Calculated properties

Formula	Symmetry	System	Functional	Volume per atom [Å³/atom]	lab value
Rh	Fm-3m	-	DFT (LDA)	13.3	volume 13.75 Å³/atom (diffraction)
Ba1 Cd1 F1 P1	P4/nmm	-	DFT (LDA)	20.8	-
wurtzite GaN	P6_3mc	-	PET-MAD-S 1.6 (machine-learned potential)	11.4	volume 11.52 Å³/atom (diffraction)
O4 Ti1 Zr1	Cm	(010)-plane biaxial strain: +1.2%	PET-MAD-S 1.6 (machine-learned potential)	13.6	-
CuSb4AlTe8	C2/m	+1% uniaxial strain along [010]	DFT (LDA)	28.0	-
Ge1 O4 Sn1	Cmmm	+0.75% [010] uniaxial strain	DFT (r2SCAN)	10.8	-
Bi1 Ca1 Fe1 O6 Pb1	F-43m	-	MACE-MPA-0 (machine-learned potential)	13.8	-
C4 Mo1 Si3	P3m1	-	DFT (r2SCAN)	11.0	-